Task: estimate the r²SCAN+rVV10, harmonic result for Sr2AuBi (Fm-3m).
Answer: lowest zone-center optical phonon frequency from r2SCAN (imaginary modes shown as negative) 41 cm⁻¹, highest q = 0 phonon frequency from the analytic part of the r2SCAN dynamical matrix 119 cm⁻¹, ω<sub>min</sub> at cell-doubling q-points (r2SCAN, negative if imaginary) 31 cm⁻¹, r2SCAN imaginary soft-mode frequency (most negative value, 0 if none) 0 cm⁻¹, maximum phonon energy ħω_max (r²SCAN) 151 cm⁻¹ and phonon DOS centroid (r2SCAN) 76 cm⁻¹

Q: What does r²SCAN, harmonic give for tetragonal Pt<sub>2</sub>Sn (No. 139)?
A: The lowest zone-center optical phonon frequency from r2SCAN (imaginary modes shown as negative) is 100 cm⁻¹, the highest q = 0 phonon frequency from the analytic part of the r2SCAN dynamical matrix is 202 cm⁻¹, the ω<sub>min</sub> at cell-doubling q-points (r2SCAN, negative if imaginary) is 17 cm⁻¹, the r2SCAN imaginary soft-mode frequency (most negative value, 0 if none) is 0 cm⁻¹, the maximum phonon energy ħω_max (r²SCAN) is 221 cm⁻¹ and the phonon DOS centroid (r2SCAN) is 121 cm⁻¹.

Q: What does harmonic phonons (r²SCAN, with PBEsol+U's Born charges) give for orthorhombic LaMnSbO<sub>6</sub> (No. 33)?
A: The lowest zone-center optical phonon frequency from r2SCAN (imaginary modes shown as negative) is 75 cm⁻¹, the highest q = 0 phonon frequency from the analytic part of the r2SCAN dynamical matrix is 780 cm⁻¹, the ω<sub>min</sub> at cell-doubling q-points (r2SCAN, negative if imaginary) is 53 cm⁻¹, the r2SCAN imaginary soft-mode frequency (most negative value, 0 if none) is 0 cm⁻¹, the maximum phonon energy ħω_max (r²SCAN) is 781 cm⁻¹ and the phonon DOS centroid (r2SCAN) is 376 cm⁻¹.

Task: estimate the r²SCAN, harmonic result for Ag2SiS3 (P21/c) (element: Ag).
Answer: lowest zone-center optical phonon frequency from r2SCAN (imaginary modes shown as negative) 27 cm⁻¹, highest q = 0 phonon frequency from the analytic part of the r2SCAN dynamical matrix 592 cm⁻¹, ω<sub>min</sub> at cell-doubling q-points (r2SCAN, negative if imaginary) 20 cm⁻¹, r2SCAN imaginary soft-mode frequency (most negative value, 0 if none) 0 cm⁻¹, maximum phonon energy ħω_max (r²SCAN) 592 cm⁻¹ and phonon DOS centroid (r2SCAN) 211 cm⁻¹

Task: estimate the r²SCAN, harmonic result for orthorhombic Na<sub>2</sub>Sn<sub>3</sub>O<sub>7</sub> (No. 62).
Answer: lowest zone-center optical phonon frequency from r2SCAN (imaginary modes shown as negative) 11 cm⁻¹, highest q = 0 phonon frequency from the analytic part of the r2SCAN dynamical matrix 767 cm⁻¹, ω<sub>min</sub> at cell-doubling q-points (r2SCAN, negative if imaginary) 12 cm⁻¹, r2SCAN imaginary soft-mode frequency (most negative value, 0 if none) 0 cm⁻¹, maximum phonon energy ħω_max (r²SCAN) 768 cm⁻¹ and phonon DOS centroid (r2SCAN) 335 cm⁻¹

Task: estimate the r²SCAN, harmonic result for Zn3MoN4 (Pmn21).
Answer: lowest zone-center optical phonon frequency from r2SCAN (imaginary modes shown as negative) 108 cm⁻¹, highest q = 0 phonon frequency from the analytic part of the r2SCAN dynamical matrix 848 cm⁻¹, ω<sub>min</sub> at cell-doubling q-points (r2SCAN, negative if imaginary) 73 cm⁻¹, r2SCAN imaginary soft-mode frequency (most negative value, 0 if none) 0 cm⁻¹, maximum phonon energy ħω_max (r²SCAN) 854 cm⁻¹ and phonon DOS centroid (r2SCAN) 368 cm⁻¹

Q: What does r²SCAN, harmonic give for orthorhombic PtSi<sub>2</sub> (No. 58)?
A: The lowest zone-center optical phonon frequency from r2SCAN (imaginary modes shown as negative) is 94 cm⁻¹, the highest q = 0 phonon frequency from the analytic part of the r2SCAN dynamical matrix is 454 cm⁻¹, the ω<sub>min</sub> at cell-doubling q-points (r2SCAN, negative if imaginary) is 57 cm⁻¹, the r2SCAN imaginary soft-mode frequency (most negative value, 0 if none) is 0 cm⁻¹, the maximum phonon energy ħω_max (r²SCAN) is 454 cm⁻¹ and the phonon DOS centroid (r2SCAN) is 239 cm⁻¹.

Task: estimate the r²SCAN+D4, harmonic result for orthorhombic SiSe (No. 36).
Answer: lowest zone-center optical phonon frequency from r2SCAN (imaginary modes shown as negative) 58 cm⁻¹, highest q = 0 phonon frequency from the analytic part of the r2SCAN dynamical matrix 525 cm⁻¹, ω<sub>min</sub> at cell-doubling q-points (r2SCAN, negative if imaginary) 15 cm⁻¹, r2SCAN imaginary soft-mode frequency (most negative value, 0 if none) 0 cm⁻¹, maximum phonon energy ħω_max (r²SCAN) 526 cm⁻¹ and phonon DOS centroid (r2SCAN) 245 cm⁻¹

Q: What does r²SCAN+rVV10, harmonic give for rhombohedral NaBiSe<sub>2</sub> (No. 166)?
A: The lowest zone-center optical phonon frequency from r2SCAN (imaginary modes shown as negative) is 70 cm⁻¹, the highest q = 0 phonon frequency from the analytic part of the r2SCAN dynamical matrix is 173 cm⁻¹, the ω<sub>min</sub> at cell-doubling q-points (r2SCAN, negative if imaginary) is 32 cm⁻¹, the r2SCAN imaginary soft-mode frequency (most negative value, 0 if none) is 0 cm⁻¹, the maximum phonon energy ħω_max (r²SCAN) is 206 cm⁻¹ and the phonon DOS centroid (r2SCAN) is 113 cm⁻¹.

Task: estimate the r²SCAN, harmonic result for tetragonal Hf<sub>2</sub>NbAl (No. 123).
Answer: lowest zone-center optical phonon frequency from r2SCAN (imaginary modes shown as negative) 104 cm⁻¹, highest q = 0 phonon frequency from the analytic part of the r2SCAN dynamical matrix 260 cm⁻¹, ω<sub>min</sub> at cell-doubling q-points (r2SCAN, negative if imaginary) 55 cm⁻¹, r2SCAN imaginary soft-mode frequency (most negative value, 0 if none) 0 cm⁻¹, maximum phonon energy ħω_max (r²SCAN) 282 cm⁻¹ and phonon DOS centroid (r2SCAN) 152 cm⁻¹

Q: What does r²SCAN, harmonic give for cubic MgHf<sub>3</sub>N<sub>4</sub> (No. 221)?
A: The lowest zone-center optical phonon frequency from r2SCAN (imaginary modes shown as negative) is 140 cm⁻¹, the highest q = 0 phonon frequency from the analytic part of the r2SCAN dynamical matrix is 542 cm⁻¹, the ω<sub>min</sub> at cell-doubling q-points (r2SCAN, negative if imaginary) is 102 cm⁻¹, the r2SCAN imaginary soft-mode frequency (most negative value, 0 if none) is 0 cm⁻¹, the maximum phonon energy ħω_max (r²SCAN) is 613 cm⁻¹ and the phonon DOS centroid (r2SCAN) is 350 cm⁻¹.

Task: estimate the r²SCAN, harmonic result for monoclinic ordered HgGeAs₀.₅P₁.₅ (C2).
Answer: lowest zone-center optical phonon frequency from r2SCAN (imaginary modes shown as negative) 35 cm⁻¹, highest q = 0 phonon frequency from the analytic part of the r2SCAN dynamical matrix 371 cm⁻¹, ω<sub>min</sub> at cell-doubling q-points (r2SCAN, negative if imaginary) 27 cm⁻¹, r2SCAN imaginary soft-mode frequency (most negative value, 0 if none) 0 cm⁻¹, maximum phonon energy ħω_max (r²SCAN) 372 cm⁻¹ and phonon DOS centroid (r2SCAN) 194 cm⁻¹

Task: estimate the r²SCAN+rVV10, harmonic result for rhombohedral ordered Mg<sub>0.5</sub>Hg<sub>0.5</sub>Te<sub>0.5</sub>Se<sub>0.5</sub> (No. 160).
Answer: lowest zone-center optical phonon frequency from r2SCAN (imaginary modes shown as negative) 30 cm⁻¹, highest q = 0 phonon frequency from the analytic part of the r2SCAN dynamical matrix 253 cm⁻¹, ω<sub>min</sub> at cell-doubling q-points (r2SCAN, negative if imaginary) 11 cm⁻¹, r2SCAN imaginary soft-mode frequency (most negative value, 0 if none) 0 cm⁻¹, maximum phonon energy ħω_max (r²SCAN) 273 cm⁻¹ and phonon DOS centroid (r2SCAN) 131 cm⁻¹

Measurements on ZnV2O6 (C2/m) find a highest zone-centre phonon of 914 cm⁻¹ (powder, Raman).
Task: estimate the r²SCAN, harmonic result for brannerite-type ZnV2O6 (C2/m).
Answer: lowest zone-center optical phonon frequency from r2SCAN (imaginary modes shown as negative) 74 cm⁻¹, highest q = 0 phonon frequency from the analytic part of the r2SCAN dynamical matrix 950 cm⁻¹, ω<sub>min</sub> at cell-doubling q-points (r2SCAN, negative if imaginary) 34 cm⁻¹, r2SCAN imaginary soft-mode frequency (most negative value, 0 if none) 0 cm⁻¹, maximum phonon energy ħω_max (r²SCAN) 987 cm⁻¹ and phonon DOS centroid (r2SCAN) 398 cm⁻¹

Q: What does r²SCAN, harmonic give for Ti4MoC5 (R-3m) (element: Mo)?
A: The lowest zone-center optical phonon frequency from r2SCAN (imaginary modes shown as negative) is 107 cm⁻¹, the highest q = 0 phonon frequency from the analytic part of the r2SCAN dynamical matrix is 723 cm⁻¹, the ω<sub>min</sub> at cell-doubling q-points (r2SCAN, negative if imaginary) is 68 cm⁻¹, the r2SCAN imaginary soft-mode frequency (most negative value, 0 if none) is 0 cm⁻¹, the maximum phonon energy ħω_max (r²SCAN) is 738 cm⁻¹ and the phonon DOS centroid (r2SCAN) is 429 cm⁻¹.

Task: estimate the r²SCAN, harmonic result for rhombohedral HgInAsSe (No. 160).
Answer: lowest zone-center optical phonon frequency from r2SCAN (imaginary modes shown as negative) 26 cm⁻¹, highest q = 0 phonon frequency from the analytic part of the r2SCAN dynamical matrix 216 cm⁻¹, ω<sub>min</sub> at cell-doubling q-points (r2SCAN, negative if imaginary) 19 cm⁻¹, r2SCAN imaginary soft-mode frequency (most negative value, 0 if none) 0 cm⁻¹, maximum phonon energy ħω_max (r²SCAN) 223 cm⁻¹ and phonon DOS centroid (r2SCAN) 122 cm⁻¹

Task: estimate the r²SCAN+rVV10, harmonic result for rhombohedral KCd<sub>4</sub>As<sub>3</sub> (No. 166).
Answer: lowest zone-center optical phonon frequency from r2SCAN (imaginary modes shown as negative) 35 cm⁻¹, highest q = 0 phonon frequency from the analytic part of the r2SCAN dynamical matrix 196 cm⁻¹, ω<sub>min</sub> at cell-doubling q-points (r2SCAN, negative if imaginary) 8 cm⁻¹ and maximum phonon energy ħω_max (r²SCAN) 208 cm⁻¹

Q: What does r²SCAN, harmonic give for monoclinic TlSbO<sub>4</sub> (No. 14) (element: Tl)?
A: The lowest zone-center optical phonon frequency from r2SCAN (imaginary modes shown as negative) is 60 cm⁻¹, the highest q = 0 phonon frequency from the analytic part of the r2SCAN dynamical matrix is 758 cm⁻¹, the ω<sub>min</sub> at cell-doubling q-points (r2SCAN, negative if imaginary) is 37 cm⁻¹, the r2SCAN imaginary soft-mode frequency (most negative value, 0 if none) is 0 cm⁻¹, the maximum phonon energy ħω_max (r²SCAN) is 758 cm⁻¹ and the phonon DOS centroid (r2SCAN) is 346 cm⁻¹.

When Nb3Sb (Pm-3n) is measured, the highest zone-centre phonon is 264.6 cm⁻¹ (single crystal, 33 K, Raman scattering).
Q: What does r²SCAN, harmonic give for Cr3Si-type Nb<sub>3</sub>Sb?
A: The lowest zone-center optical phonon frequency from r2SCAN (imaginary modes shown as negative) is 111 cm⁻¹, the highest q = 0 phonon frequency from the analytic part of the r2SCAN dynamical matrix is 241 cm⁻¹, the ω<sub>min</sub> at cell-doubling q-points (r2SCAN, negative if imaginary) is 76 cm⁻¹, the r2SCAN imaginary soft-mode frequency (most negative value, 0 if none) is 0 cm⁻¹, the maximum phonon energy ħω_max (r²SCAN) is 259 cm⁻¹ and the phonon DOS centroid (r2SCAN) is 171 cm⁻¹.

Task: estimate the r²SCAN, harmonic result for cubic ordered Ge<sub>0.125</sub>Si<sub>0.875</sub> (No. 215).
Answer: lowest zone-center optical phonon frequency from r2SCAN (imaginary modes shown as negative) 130 cm⁻¹, highest q = 0 phonon frequency from the analytic part of the r2SCAN dynamical matrix 507 cm⁻¹, ω<sub>min</sub> at cell-doubling q-points (r2SCAN, negative if imaginary) 92 cm⁻¹, r2SCAN imaginary soft-mode frequency (most negative value, 0 if none) 0 cm⁻¹, maximum phonon energy ħω_max (r²SCAN) 507 cm⁻¹ and phonon DOS centroid (r2SCAN) 318 cm⁻¹

Task: estimate the harmonic phonons (r²SCAN, with PBEsol+U's Born charges) result for Zn2VO4 (Imma).
Answer: lowest zone-center optical phonon frequency from r2SCAN (imaginary modes shown as negative) 86 cm⁻¹, highest q = 0 phonon frequency from the analytic part of the r2SCAN dynamical matrix 692 cm⁻¹, ω<sub>min</sub> at cell-doubling q-points (r2SCAN, negative if imaginary) 72 cm⁻¹, r2SCAN imaginary soft-mode frequency (most negative value, 0 if none) 0 cm⁻¹, maximum phonon energy ħω_max (r²SCAN) 734 cm⁻¹ and phonon DOS centroid (r2SCAN) 341 cm⁻¹

Q: What does r²SCAN, harmonic give for SrAu3Ga4 (P4/mmm)?
A: The lowest zone-center optical phonon frequency from r2SCAN (imaginary modes shown as negative) is 47 cm⁻¹, the highest q = 0 phonon frequency from the analytic part of the r2SCAN dynamical matrix is 178 cm⁻¹, the ω<sub>min</sub> at cell-doubling q-points (r2SCAN, negative if imaginary) is 10 cm⁻¹, the r2SCAN imaginary soft-mode frequency (most negative value, 0 if none) is 0 cm⁻¹, the maximum phonon energy ħω_max (r²SCAN) is 180 cm⁻¹ and the phonon DOS centroid (r2SCAN) is 109 cm⁻¹.

Q: What does r²SCAN, harmonic give for tetragonal AuInAl (No. 129)?
A: The lowest zone-center optical phonon frequency from r2SCAN (imaginary modes shown as negative) is 73 cm⁻¹, the highest q = 0 phonon frequency from the analytic part of the r2SCAN dynamical matrix is 267 cm⁻¹, the ω<sub>min</sub> at cell-doubling q-points (r2SCAN, negative if imaginary) is 44 cm⁻¹, the r2SCAN imaginary soft-mode frequency (most negative value, 0 if none) is 0 cm⁻¹, the maximum phonon energy ħω_max (r²SCAN) is 294 cm⁻¹ and the phonon DOS centroid (r2SCAN) is 148 cm⁻¹.

Q: What does r²SCAN, harmonic give for trigonal MgZn<sub>2</sub>P<sub>2</sub> (No. 164)?
A: The lowest zone-center optical phonon frequency from r2SCAN (imaginary modes shown as negative) is 99 cm⁻¹, the highest q = 0 phonon frequency from the analytic part of the r2SCAN dynamical matrix is 302 cm⁻¹, the ω<sub>min</sub> at cell-doubling q-points (r2SCAN, negative if imaginary) is 60 cm⁻¹, the r2SCAN imaginary soft-mode frequency (most negative value, 0 if none) is 0 cm⁻¹, the maximum phonon energy ħω_max (r²SCAN) is 345 cm⁻¹ and the phonon DOS centroid (r2SCAN) is 193 cm⁻¹.